the cotunnite-type CaH₂ (010) surface (space group Pnma) (5.3 Å film) was studied in HSE06@PBE, where its theoretical electronic band gap equals 4.28 eV.

the hcp Au (0001) surface (17.0 Å film) was studied in DFT-PBEsol, where its theoretical electronic band gap equals 0.00 eV. Experimentally, bulk Au (phase not stated) has a band gap of 0 eV (a metal, no gap).

the NaYF₄ (112̄0) surface (space group R3̄m) (7.7 Å film) was studied in HSEsol, where its theoretical electronic band gap equals 8.00 eV.

Within DFT-PBE, the (001) surface of rutile HfO2 (space group P42/mnm) (11.3 Å film) is found to have a theoretical electronic band gap of 3.46 eV. Experiment gives bulk HfO2 (phase not stated) a band gap of 5.8 eV (approximate value).

Within HSE06@PBE, beta-Ge₃N₄ is found to have a theoretical electronic band gap of 3.42 eV.

The (001) surface of rock-salt NbC (space group Fm-3m) (11.1 Å film) was studied in DFT-PBE, where its theoretical electronic band gap equals 0.00 eV. In experiments on bulk NbC (Fm-3m), the band gap is 0 eV (a metal, no gap).

Within r2SCAN+D3(BJ), α-BeCl2 (space group Ibam) is found to have a theoretical electronic band gap of 7.11 eV.

Within DFT-PBE, YTaO4 (space group P21) is found to have a theoretical electronic band gap of 3.21 eV. Experiment gives YTaO4 (phase not stated) an optical gap of 5.1 eV (undoped, absorption and luminescence spectra).

Within HSE03, Sc₂AlGaO₆ (space group R3) is found to have a theoretical electronic band gap of 5.93 eV.

A 2D form of InSbSeTe₂ (space group R3m) (1 layer) was studied in hybrid DFT (HSE06), where its theoretical electronic band gap equals 0.61 eV.

Within DFT-PBEsol, the PtNi₂ (001) surface (space group Immm) (7.7 Å film) is found to have a theoretical electronic band gap of 0.00 eV.

Within DFT-PBEsol, the (010) surface of ZrTa (space group Cmmm) (9.5 Å film) is found to have a theoretical electronic band gap of 0.00 eV.